When FeCr2O4 (Fd-3m) is measured, a = 8.378 Å (spinel, 298 K) and the density is 5.086 g/cm³ (chromite). Calculations on spinel iron chromite with DFT (PBEsol) yield a cell length a of 8.270 Å, a density of 5.257 g/cm^3, an average distance from each atom to its closest neighbor of 1.957 Å, a min. O–1NN distance of 1.947 Å and a longest O bond length in the first coordination shell of 1.981 Å.
With DFT (PBE), we obtain for Eu2SeTe [R-3m] (-1.6% biaxial strain in the (0001) plane) a cell length a of 4.379 Å, a c lattice constant of 22.21 Å, a density of 6.895 g/cm^3, an average distance from each atom to its closest neighbor of 3.098 Å, a min. Te–1NN distance of 3.209 Å and a longest Te bond length in the first coordination shell of 3.209 Å.
With DFT (PBEsol), we obtain for O4 S1 Ta2 [C2/m] (at 3 GPa) a cell length a of 8.358 Å, a b-axis lattice constant of 7.322 Å, a c lattice constant of 5.849 Å, a density of 5.363 g/cm^3, an average distance from each atom to its closest neighbor of 1.950 Å and a min. O–1NN distance of 1.853 Å.
Calculations on Cd3 S1 Se3 Zn1 [Pm] with DFT (PBE) yield a cell length a of 6.970 Å, a b-axis lattice constant of 4.250 Å, a c lattice constant of 7.357 Å, a density of 5.118 g/cm^3, an average distance from each atom to its closest neighbor of 2.534 Å and a lattice angle β of the conventional cell of 90.16 °.
With PBE+U, we obtain for cobalt iron vanadium oxide (CoFe2VO6) [P-1] a cell length a of 5.145 Å, a b-axis lattice constant of 5.229 Å and a c lattice constant of 7.599 Å.
Calculations on La3Ir8Ag [R3m] (+0.75% biaxial strain in the (0001) plane) with DFT (PBEsol) yield a cell length a of 5.398 Å, a c lattice constant of 26.22 Å, a density of 15.52 g/cm^3, an average distance from each atom to its closest neighbor of 2.775 Å, a min. La–1NN distance of 3.076 Å and a longest La bond length in the first coordination shell of 3.695 Å.
With PBE+U, we obtain for cesium iron nickel fluoride (Cs4Fe3NiF12) [Im-3m] a cell length a of 8.625 Å.
With DFT (PBE), we obtain for ordered Mg0.5Zn0.5Te [P3m1] (+2% biaxial strain in the (0001) plane) a cell length a of 4.563 Å, a c lattice constant of 7.292 Å, a density of 4.357 g/cm^3, an average distance from each atom to its closest neighbor of 2.734 Å, a min. Zn–1NN distance of 2.688 Å and a longest Zn bond length in the first coordination shell of 2.759 Å.
With DFT (r2SCAN), we obtain for Au2Cu2InSn [I4mm] a cell length a of 4.025 Å, a c lattice constant of 13.26 Å, a density of 11.66 g/cm^3, an average distance from each atom to its closest neighbor of 2.692 Å, a min. Sn–1NN distance of 2.759 Å and a longest Sn bond length in the first coordination shell of 2.942 Å.
In the lab, CaFCl (PbFCl type, P4/nmm) at ambient pressure shows a = 3.9 Å. Calculations on rorisite (CaFCl) [P4/nmm] (at 10 GPa) with DFT (PBEsol) yield a cell length a of 3.709 Å, a c lattice constant of 6.446 Å, a density of 3.541 g/cm^3, an average distance from each atom to its closest neighbor of 2.450 Å, a min. Ca–1NN distance of 2.272 Å and a longest Ca bond length in the first coordination shell of 2.272 Å.
With DFT (PBE), we obtain for lanthanum yttrium nickel oxide (LaYNi2O6) [P4/mmm] a cell length a of 3.790 Å, a c lattice constant of 7.577 Å, a density of 6.730 g/cm^3 and an average distance from each atom to its closest neighbor of 2.042 Å.
Experiment gives unstrained Hf2InC (MAX phase, P63/mmc) a = 3.3, c = 14.73 Å. Experiment gives unstrained Hf2InC (P63/mmc) a density of 11.57 g/cm³ (theoretical density from lattice parameters). With DFT (PBE), we obtain for hafnium indium carbide MAX phase [P6_3/mmc] (+1.5% biaxial strain in the (0001) plane) a cell length a of 3.374 Å, a c lattice constant of 14.77 Å, a density of 11.03 g/cm^3, an average distance from each atom to its closest neighbor of 2.507 Å, a min. C–1NN distance of 2.290 Å and a longest C bond length in the first coordination shell of 2.290 Å.
With DFT (LDA), we obtain for ordered Sn0.5Ge0.5S [Cm] (-1.5% biaxial strain in the (001) plane) a cell length a of 6.662 Å, a b-axis lattice constant of 3.814 Å, a density of 5.154 g/cm^3 and an average distance from each atom to its closest neighbor of 2.658 Å.
Calculations on ordered Zr0.5Ti0.5N [R-3m] with DFT (PBE) yield a cell length a of 3.137 Å, a c lattice constant of 15.30 Å, a density of 6.383 g/cm^3 and an average distance from each atom to its closest neighbor of 2.192 Å.
Calculations on Ca2TiMnO6 [P4/mmm] with DFT (PBEsol) (remark: not the ground state) yield a cell length a of 3.792 Å, a c lattice constant of 7.530 Å, a density of 4.277 g/cm^3 and an average distance from each atom to its closest neighbor of 2.024 Å.
With DFT (PBE), we obtain for C1 N2 Nb2 Ta1 [C2/m] (at 12 GPa) a cell length a of 16.20 Å, a b-axis lattice constant of 3.100 Å, a c lattice constant of 5.357 Å, a density of 10.64 g/cm^3, an average distance from each atom to its closest neighbor of 2.183 Å and a min. C–1NN distance of 2.168 Å.
With rev-vdW-DF2, we obtain for ordered W0.5Mo0.5Te2 [P-6m2] (+2% biaxial strain in the (0001) plane) a cell length a of 3.606 Å, a c lattice constant of 13.95 Å, a density of 8.355 g/cm^3, an average distance from each atom to its closest neighbor of 2.747 Å, a min. W–1NN distance of 2.749 Å and a longest W bond length in the first coordination shell of 2.749 Å.
With DFT (PBE), we obtain for ruthenium nickel germanide (RuNiGe2) [P4/mmm] (-1.5% biaxial strain in the (001) plane) a cell length a of 3.007 Å, a c lattice constant of 5.929 Å, a density of 9.446 g/cm^3, an average distance from each atom to its closest neighbor of 2.577 Å, a min. Ge–1NN distance of 2.561 Å and a longest Ge bond length in the first coordination shell of 3.073 Å.
With PBE+U, we obtain for Cr3 O10 Te2 [P-1] a cell length a of 4.839 Å, a b-axis lattice constant of 6.406 Å and a c lattice constant of 6.417 Å.
Calculations on ScInN2 [Pmm2] (-1.5% biaxial strain in the (001) plane) with DFT (PBEsol) yield a cell length a of 3.189 Å, a b-axis lattice constant of 4.517 Å, a c lattice constant of 9.718 Å, a density of 6.683 g/cm^3, an average distance from each atom to its closest neighbor of 2.235 Å and a min. N–1NN distance of 2.190 Å.
With DFT (r2SCAN), we obtain for ordered Mg0.5Zn0.5Ag3 [P4/mmm] a cell length a of 4.113 Å, a c lattice constant of 8.016 Å, a density of 9.024 g/cm^3 and an average distance from each atom to its closest neighbor of 2.856 Å.
In the lab, SiC (R3m) shows a = 3.08, c = 129 Å (51R) and a density of 3.218 g/cm³ (51R, 300 K). With DFT (r2SCAN), we obtain for 51R-SiC [R3m] a cell length a of 3.078 Å, a c lattice constant of 128.4 Å, a density of 3.225 g/cm^3, an average distance from each atom to its closest neighbor of 1.884 Å, a min. C–1NN distance of 1.883 Å and a longest C bond length in the first coordination shell of 1.893 Å.
With DFT (PBEsol), we obtain for ZnGa6SiN8 [Pm] (at 9 GPa) a cell length a of 5.426 Å, a b-axis lattice constant of 3.094 Å, a c lattice constant of 10.14 Å, a density of 6.085 g/cm^3, an average distance from each atom to its closest neighbor of 1.860 Å and a min. N–1NN distance of 1.704 Å.
Calculations on CoPtCu [P3m1] (+1.5% biaxial strain in the (0001) plane) with DFT (PBE) yield a cell length a of 2.716 Å, a c lattice constant of 6.311 Å, a density of 13.08 g/cm^3, an average distance from each atom to its closest neighbor of 2.565 Å, a min. Co–1NN distance of 2.530 Å and a longest Co bond length in the first coordination shell of 2.716 Å.
Calculations on hafnium molybdenum oxide (HfMoO5) [Pm] with DFT (PBEsol) yield a cell length a of 3.921 Å, a b-axis lattice constant of 3.759 Å, a c lattice constant of 6.460 Å, a density of 6.247 g/cm^3 and an average distance from each atom to its closest neighbor of 1.877 Å.
In the lab, Co (Fm-3m) shows a = 3.55 Å (fcc (β), 293 K) and a density of 8.8 g/cm³ (fcc, 298 K). With DFT (PBEsol), we obtain for Co [Fm-3m] a cell length a of 3.477 Å, a density of 9.313 g/cm^3 and an average distance from each atom to its closest neighbor of 2.459 Å.
With DFT (r2SCAN), we obtain for hafnium titanium niobium nitride (Hf3TiNb2N6) [P-3m1] (+1.5% biaxial strain in the (0001) plane) a cell length a of 3.191 Å, a c lattice constant of 15.17 Å, a density of 10.59 g/cm^3, an average distance from each atom to its closest neighbor of 2.222 Å, a min. N–1NN distance of 2.212 Å and a longest N bond length in the first coordination shell of 2.273 Å.
With DFT (PBE), we obtain for EuGa3Al intermetallic [I4mm] a cell length a of 4.432 Å, a c lattice constant of 10.64 Å, a density of 6.163 g/cm^3, an average distance from each atom to its closest neighbor of 2.716 Å, a min. Al–1NN distance of 2.500 Å and a longest Al bond length in the first coordination shell of 2.615 Å.
In the lab, unstrained SnO2 (P42/mnm) shows a = 4.74, c = 3.187 Å (powder, room-temperature XRD). In the lab, unstrained SnO2 (tetragonal, P42/mnm) shows a density of 7 g/cm³. Calculations on rutile tin dioxide (-1% biaxial strain in the (001) plane) with DFT (PBEsol) yield a cell length a of 4.714 Å, a c lattice constant of 3.230 Å, a density of 6.973 g/cm^3, an average distance from each atom to its closest neighbor of 2.043 Å, a min. O–1NN distance of 2.043 Å and a longest O bond length in the first coordination shell of 2.067 Å.
Measurements on unstrained TiN (cubic (fcc), Fm-3m) find a density of 5.4 g/cm³. Measurements on unstrained TiN (cubic, Fm-3m) find a = 4.24 Å (298 K). With DFT (PBEsol), we obtain for rock-salt titanium nitride [Fm-3m] (+1.6% biaxial strain in the (111) plane) a cell length a of 4.236 Å, a density of 5.410 g/cm^3, an average distance from each atom to its closest neighbor of 2.118 Å, a min. Ti–1NN distance of 2.118 Å, a longest Ti bond length in the first coordination shell of 2.118 Å and an ε⊥ (normal to the (111) plane) of -1.107 %.
With DFT (PBE), we obtain for zirconium niobium nitride (ZrNb7N8) [C2/m] (+1% biaxial strain in the (010) plane) a cell length a of 20.96 Å, a b-axis lattice constant of 3.090 Å, a c lattice constant of 5.518 Å, a density of 7.981 g/cm^3, an average distance from each atom to its closest neighbor of 2.204 Å and a min. N–1NN distance of 2.189 Å.
Calculations on LiNiInF6 [P-31c] with PBE+U yield a cell length a of 5.216 Å and a c lattice constant of 9.045 Å.